crystal & space group & system & theory & atomic volume [Å³/atom] & expt. \\
\hline
Sc4S3 & Cmmm, orthorhombic & -4.5% biaxial strain in the (001) plane & PET-OMat-S (machine-learned potential) & 18.2 & - \\
CrWN2 & Pmm2, orthorhombic & +0.8% biaxial strain in the (001) plane & MACE-MPA-0 (machine-learned potential) & 9.2 & - \\
Sr4Zn8SnGeSi6 & I-42m, tetragonal & at 2.5 GPa & r2SCAN & 19.2 & - \\
orthorhombic potassium aluminate & - & - & MACE-MPA-0+D3(BJ) (machine-learned potential) & 14.4 & volume 14.35 Å³/atom (300 K, diffraction) \\